Simulation summary

* NaLiSn2S5 [C2221]: r²SCAN total magnetic moment per atom 0.00 μB per atom
* triclinic Li2MgO7Ta2 [P-1, triclinic]: r²SCAN total magnetic moment per atom 0.00 μB per atom
* hexagonal Au2Ni3Zr [P63mc, hexagonal], spin-unpolarized: r²SCAN shear modulus μ 58 GPa, E 158 GPa
* tetragonal AsCd2Y [P4/mmm, tetragonal]: r²SCAN total magnetic moment per atom 0.00 μB per atom
* orthorhombic BrLuS [Pmmn, orthorhombic]: HSE calculated minimum direct energy gap 3.84 eV
* cubic BaCeO6SnSr [F-43m, cubic]: r²SCAN D_calc 6.23 g/cm³, E_hull (compound itself excluded from the hull) 45 meV per atom, energy of cohesion 5.73 eV/atom
* MgAl3SiN5 [P1]: HSE calculated minimum direct energy gap 5.69 eV
* Sr2HfTiO6 [P4cc]: r²SCAN ΔHf -3.54 eV/atom
* tetragonal AgCl6Cs2Hg [I4/mmm, tetragonal]: r²SCAN+rVV10 average volume per atom 29.0 Å3/atom
* triclinic La4Mn3O12 [P-1, triclinic]: r²SCAN largest site-resolved magnetic moment 2.47 μB, magnetization 0.00 T, energy gain of the FM state over the most stable alternative spin configuration -17 meV per magnetic atom
* cubic IrSiTa [F-43m, cubic]: GGA-PBE average volume per atom 17.5 Å3/atom [experimental value: IrSiTa (Pnma): volume = 14.64 Å³/atom (diffraction)]
* rhombohedral O3Sc2 [R-3c, rhombohedral]: GGA-PBE D_calc 3.85 g/cm³, energy of cohesion 7.03 eV/atom [experimental value: O3Sc2 (Ia-3): density = 3.864 g/cm³ (powder, given as specific gravity), cohesive energy = 7.07 eV per atom (heats of formation)]
* trigonal BaLi2Te2 [P-3m1, trigonal]: GGA-PBE ΔHf -1.34 eV/atom
* tetragonal Ba3O5Sn [I4/mcm, tetragonal]: HSEsol average volume per atom 17.8 Å3/atom
* Cs3Bi2Mn2O9 [R32]: r²SCAN+U largest site-resolved magnetic moment 2.59 μB, magnetization 0.00 T, energy gain of the FM state over the most stable alternative spin configuration -3 meV per magnetic atom
* alpha-GeTe [R3m, rhombohedral]: r²SCAN ΔHf -0.03 eV/atom [experimental value: formation enthalpy = -33.4 kJ/mol (298 K)]